{"formula": "Fe2Co2PtNi", "sg": "No. 123", "xc": "DFT-PBE", "volume [Å³/atom]": 12.2}
{"formula": "rhombohedral germanium monoselenide", "experiment": "GeSe (Pnma): volume = 22.91 Å³/atom (diffraction)", "xc": "DFT (LDA)", "volume [Å³/atom]": 21.2}
{"formula": "lutetium(III) sulfide (Lu2S3)", "sg": "No. 167", "xc": "MACE-MPA-0+D3(BJ) (machine-learned potential)", "volume [Å³/atom]": 23.0}
{"formula": "GdN", "sg": "Fm-3m", "experiment": "volume = 15.62 Å³/atom (diffraction)", "xc": "DFT-PBEsol", "volume [Å³/atom]": 14.9}
{"formula": "alpha-calcium hydride", "experiment": "volume = 11.98 Å³/atom (diffraction)", "xc": "PET-OMAD-S (machine-learned potential)", "volume [Å³/atom]": 11.4}
{"formula": "MgCd3", "sg": "No. 221", "experiment": "MgCd3 (P63/mmc): volume = 21.22 Å³/atom (diffraction)", "xc": "SevenNet-0 (machine-learned potential)", "volume [Å³/atom]": 22.1}
{"formula": "Cd3SeS2", "sg": "Imm2", "xc": "DFT-PBEsol", "volume [Å³/atom]": 25.8}
{"formula": "ZrSnSe4", "sg": "No. 10", "xc": "PBE+D3(BJ)", "volume [Å³/atom]": 25.0}
{"formula": "Rb2ZrF6", "sg": "P-3m1", "experiment": "volume = 17.60 Å³/atom (diffraction)", "xc": "PET-MAD-S 1.6 (machine-learned potential)", "volume [Å³/atom]": 17.2}
{"formula": "SiSn", "sg": "No. 44", "xc": "DFT-r2SCAN", "volume [Å³/atom]": 28.6}
{"formula": "Sn3GeS4Se4", "sg": "P3m1", "xc": "PBE+D3(BJ)", "volume [Å³/atom]": 23.2}
{"formula": "Cs2LiSbBr6", "sg": "No. 38", "xc": "DFT-PBE", "volume [Å³/atom]": 37.9}